| compound | symmetry | system | method | remark | result | lab value |
|---|---|---|---|---|---|---|
| NiCo<sub>2</sub>PdSi<sub>8</sub> | C2/m | - | LAK | - | density of states N(E) averaged over approximately E<sub>F</sub> ± 0.4 eV 0.175 states/eV per atom | - |
| Ni<sub>2</sub>GeSi | P2<sub>1</sub> | +1% (001) biaxial strain | DFT (PBEsol) | - | a 4.627 Å; b 4.572 Å; lattice constant c 4.537 Å; D<sub>calc</sub> 7.549 g/cm3; avg. NN distance r<sub>NN</sub> 2.371 Å; shortest bond length from Si to its first coordination sphere 2.341 Å | - |
| AlGa | R-3m | - | DFT (PBEsol) | doubtful: the k-mesh, or the interpolation on it, may be too coarse | volume per atom 17 Å³ per atom | - |
| B20 CoGe | P2<sub>1</sub>3 | - | DFT (PBEsol) | - | magnetic moment per atom 0.0 μB per atom | - |
| CoLi<sub>3</sub>F<sub>6</sub> | R-3 | - | DFT (PBE) | doubtful | density of states N(E) averaged over approximately E<sub>F</sub> ± 0.4 eV 0.434 states/eV per atom; spin polarization near the Fermi level -55.56 %; maximum local spin moment 3.066 μ_B | - |
| ReMoSe<sub>4</sub> | P-6m2 | at 6 GPa | PBE+D3(BJ) | - | density of states N(E) averaged over approximately E<sub>F</sub> ± 0.2 eV 0.468 states/eV per atom | - |
| HgZnS2 | P3m1 | +1.5% uniaxial strain along [11-20] | Stillinger-Weber (force field) | - | volume per atom 22 Å³ per atom | - |
| Sn<sub>4</sub>S<sub>5</sub>Se<sub>3</sub> | P3m1 | - | B3LYP | - | theoretical minimum direct energy gap 1.772 eV | SnS1.25Se0.75 (alloy, P-3m1): optical gap = 1.71 eV (300 K, piezoreflectance) |
| Cu<sub>2</sub>CaO<sub>4</sub> | I4<sub>1</sub>/a | - | r2SCAN meta-GGA | - | a 5.717 Å; lattice constant c 9.426 Å; D<sub>calc</sub> 4.984 g/cm3; avg. NN distance r<sub>NN</sub> 1.919 Å; shortest bond length from Ca to its first coordination sphere 2.425 Å; longest Ca–X distance (X = first-shell neighbor) 2.461 Å | - |
| Mo<sub>2</sub>NbTiN<sub>4</sub> | Cm | - | DFT (PBEsol) | - | a 10.30 Å; b 2.946 Å; lattice constant c 5.372 Å; D<sub>calc</sub> 8.125 g/cm3; avg. NN distance r<sub>NN</sub> 2.080 Å; lattice angle β of the conventional cell 102.9 ° | - |
| Al<sub>4</sub>P<sub>3</sub>Sb | Amm2 | - | WC | - | volume per atom 22 Å³ per atom | - |
| Sn<sub>4</sub>SSe<sub>2</sub>Te | Pmmm | strained +6.75% in shear between [001] and [010] | r2SCAN meta-GGA | - | theoretical bandgap energy 0.0 eV | - |
| Sn<sub>2</sub>SSe<sub>3</sub> | P-3m1 | P-3m1-type order, 25% pairs of dissimilar atoms | PBE+D3(BJ) | - | ΔH<sub>f</sub> -0.4 eV/atom | - |
| rock-salt LaTe | Fm-3m | - | r2SCAN meta-GGA | - | volume per atom 34 Å³ per atom | volume = 33.22 Å³/atom (diffraction) |
| AuGa2 | Fm-3m | - | CHGNet 0.3.0 (machine-learned potential) | - | bulk modulus 71 GPa | - |
| BaSnN2C2S2Cl2 | Pm | +1.6% biaxial strain in the (001) plane, other dimensions held | HSE06@PBE | doubtful: the step to a band edge, which was taken from another method's bands, may not hold here | theoretical minimum direct energy gap 3.824 eV | - |